Simulation summary

compound; symmetry; method; result; experiment
LaRuSb3; Pbcm; r2SCAN+rVV10; "magnitude of the Ru quadrupole coupling constant 23.1 MHz; max. NQR freq. (Ru) 6.50 MHz"; -
Zr2Rh3Ir3; Pmmm; DFT-r2SCAN; "EFG tensor eigenvalue V_zz for Zr -1.27 ×10²¹ V/m²; η_Q(Zr) 0.95; magnitude of the Zr quadrupole coupling constant 5.39 MHz; max. NQR freq. (Zr) 1.44 MHz"; -
YCo2P2; P4/nmm; DFT-r2SCAN; "ħω_p (intraband, unscreened) 4.18 eV; lowest bare plasma energy over all polarisations 2.74 eV; lowest plasmon frequency 19.64 eV; percentage of solar radiation absorbed by an opaque slab 49 %; VLT (10 nm film) 29 %; width of the hyperbolic region 0.00 eV"; -
Ca2Mg(AsO4)2·2H2O; P21/c; DFT-HSE06; "calculated E_g^dir 6.21 eV; calculated E_g (with SOC) 6.19 eV"; -
Hf3NbPd2; P4/mmm; DFT-r2SCAN; "5d orbital population per Hf atom (occupied states) 2.9; occupied Hf 5d band centre relative to E_F -2.21 eV; 4d orbital population per Nb atom (occupied states) 4.4; occupied Nb 4d band centre relative to E_F -1.48 eV; 4d orbital population per Pd atom (occupied states) 9.2; occupied Pd 4d band centre relative to E_F -4.05 eV"; -
rubidium tetrachloroferrate(III) (RbFeCl4); Pnma; r2SCAN+U+rVV10; mean atomic volume 29.7 Å^3/atom; volume = 31.08 Å³/atom (293 K, diffraction)
Zr3SbS8; R-3m; r2SCAN+rVV10; "CIE L* 65; CIELAB a* -4; b* 3; CIELAB chroma C* 5"; -
Sr3CaGe2; Ibam; DFT-r2SCAN; r²SCAN bandgap excluding SOC 0.61 eV; -